Simulation summary

With GGA-PBE, we obtain for Li3PSeS3 [Amm2] (remark: doubtful) an average electron effective mass of 1.11 m_e.

Calculations on a 2D form of Ta<sub>2</sub>PdS<sub>6</sub> (+0.8% in-plane biaxial strain) with GGA-PBE yield an electronic density of states near the Fermi level (within about 0.2 eV) of 0.157 states/eV per atom, a ΔE vs. the undeformed cell of 1.433 meV/atom and a mean normal membrane stress (tension positive) of 0.909 N/m.

Calculations on monoclinic AgSbCl<sub>4</sub> [C2/m] with vdW-DF-cx yield a calculated minimum direct energy gap of 1.506 eV.

With PET-MAD-S 1.6 (machine-learned potential), we obtain for geikielite (MgTiO<sub>3</sub>) [R-3] a single-crystal elastic constant C44 of 83.54 GPa, a Poisson's ratio (Voigt–Reuss–Hill average) of 0.268, a polycrystalline longitudinal sound velocity of 8.608 km/s, a transverse elastic wave velocity in the polycrystal of 4.848 km/s and a Θ<sub>D</sub> (elastic) of 739.8 K. Experimentally, MgTiO3 (R-3) has a longitudinal speed of sound of 8.38 km/s (ilmenite structure, polycrystal), a transverse speed of sound of 4.49 km/s (ilmenite structure, polycrystal) and a Debye temperature of 687 K (from elastic constants, from the density and sound velocities measured by Liebermann).